Calculated properties

PBE0 predicts that Cd₂ZnS₂Se (P3m1) has a calculated Eg^dir of 2.114 eV.

WC gives Al₃AsSb₂ (Imm2) a calculated Eg^dir of 1.060 eV.

PET-OMat-S (machine-learned potential) predicts that MgCd₂ZnS₄ (Pm) ((001) biaxial strain, ε∥ = +2.4%, ε⊥ = 0) has an energy relative to the unstrained structure of 10.61 meV/atom and an average in-plane stress (tensile positive) of 2.809 GPa.

PW91 gives SnPbGe2 (P-4m2) (-1% biaxial strain in the (110) plane) (remark: doubtful) a D(E) averaged from about 0.2 eV below to about 0.2 eV above EF of 0.126 states/eV per atom.

DFT (PBE) predicts that Os₂CdZn₄Ga (R-3m) (P = 8 GPa) has an a-axis length of 4.319 angstrom, a c lattice constant of 21.25 angstrom, a volumetric mass density of 11.96 g/cc, a mean NN distance of 2.610 angstrom, a shortest Os nearest-neighbour distance of 2.584 angstrom and a longest Os bond length in the first coordination shell of 3.093 angstrom.

DFT (PBE) gives ordered Hf₀.₅Zr₀.₅O₂ (Cmmm) a calculated Eg^dir of 3.697 eV.

DFT (PBE) gives MgCdH₃F (Amm2) a direction-averaged hole mass mh (harmonic mean) of 0.692 m_0.

DFT (PBEsol) predicts that Cd3Al2O6 (R3m) has a calculated bandgap of 0.00 eV.

DFT (PBEsol) predicts that Ta₃WNbC₅ (Imm2) has a D(E) averaged from about 0.2 eV below to about 0.2 eV above EF of 0.374 states/eV per atom.

DFT (PBE) predicts that K₂LiOs₂O₆ (R-3) (under uniaxial strain of -1.6% in the [0001] direction) has a maximum local spin moment of 0.371 μ_B, an energy relative to the unstrained structure of 1.492 meV/atom and a uniaxial stress (+ tensile, − compressive) of -1.798 GPa.

DFT (PBE) predicts that Al₂CTe (R3m) (under uniaxial strain of -1% in the [1-100] direction) has a V/N of 19.5 A^3/atom.

PBE+U gives Rb₂Sc₂Cr₂O₇ (P-3m1) a maximum local spin moment of 2.570 μ_B.

DFT-LDA gives ScTaInC (P-6m2) a D(E) averaged from about 0.2 eV below to about 0.2 eV above EF of 0.361 states/eV per atom.

As measured, unstrained HfSiO4 (phase not stated) has an electronic permittivity of 3.8. DFT (PBEsol) predicts that hafnium orthosilicate (P-6m2) (ε_biax = -3% in the (0001) plane) has a lowest zone-center optical phonon frequency (negative if imaginary) of -103.1 cm-1, an average electronic part of the relative permittivity of 2.251, a zero-frequency electronic refractive index (directional average) of 1.500 and a signed birefringence (nε − nω) of 0.022.

DFT-LDA predicts that a sheet of BN (-1.5% biaxial strain in its plane) has a conduction band minimum below the vacuum level of 1.53 eV.

Measurements on Li3Ag (Fm-3m) find a = 6.515 Å (X-ray powder diffraction). DFT-LDA predicts that Li₃Ag (Fm-3m) has an a-axis length of 6.233 angstrom, a volumetric mass density of 3.530 g/cc and a mean NN distance of 2.699 angstrom.